Within v2-sregTM, hexagonal ZnLaMg2P3 [P63/mmc, #194] is found to have an effective mass of electrons of 0.47 m₀.
Within r2SCAN, rhombohedral Cd5Hg2S4Se3 [R3m, #160] is found to have an average volume per atom of 27 A^3/atom.
trigonal W3CrC2N2 [P3m1, #156] was studied in HSE06, where its theoretical band-gap energy equals 0.0 eV.
Within mBEEF, MgCdZn5O7 [R3m] (remark: doubtful: the differences between the cells may be largely numerical noise or rounding) is found to have an average volume per atom of 13 A^3/atom.
orthorhombic Na4ZnMgSi2Se8 [Amm2, #38] was studied in HSE06, where its theoretical minimum vertical band gap equals 2.178 eV.
Within SOGGA11, monoclinic Cu6Ba3SiGe2 [C2/m, #12] is found to have a density of states within about 0.4 eV of the Fermi energy of 0.426 states/eV per atom.
Within HSE06, rhombohedral ZnSrSSe [R3m, #160] is found to have a theoretical band-gap energy of 2.7 eV.
Ti2MnF9 [P-3m1] was studied in r2SCAN, where its wavenumber of the lowest-lying optical phonon at the Brillouin zone centre (negative if imaginary) equals -469.9 1/cm.
orthorhombic MoTi2N3 [Immm, #71] (3 GPa) was studied in PBEsol, where its average volume per atom equals 9 A^3/atom.
Within LDA, cubic Zn7Ni [Fm-3m, #225] (biaxial ε∥ = -2.4%, (111) plane) is found to have a density of states within about 0.2 eV of the Fermi energy of 0.279 states/eV per atom.
MgCu2SiSe4 [Pmn21] was studied in r2SCAN, where its harmonic average of the effective mass of holes over crystal directions equals 0.534 m₀.
Within optB88-vdW, δ-WN [P-6m2] is found to have an average volume per atom of 10 A^3/atom. Experiment gives it a volume of 10.23 Å³/atom (diffraction).
rhombohedral InRu4Nb3 [R-3m, #166] was studied in MACE-MPA-0 (machine-learned potential), where its ΔHf equals -0.2 eV/atom.
PbSO3 [P21/m] was studied in r2SCAN, where its harmonic average of the effective mass of holes over crystal directions equals 2.486 m₀.
tetragonal Ni3Pt4Co [I4/mmm, #139] was studied in PBEsol (remark: without LO-TO splitting), where its ω_max(Γ) equals 247 1/cm.
Within vdW-DF-C09, rhombohedral Sn2GeS6 [R-3, #148] is found to have an effective mass of electrons of 0.33 m₀.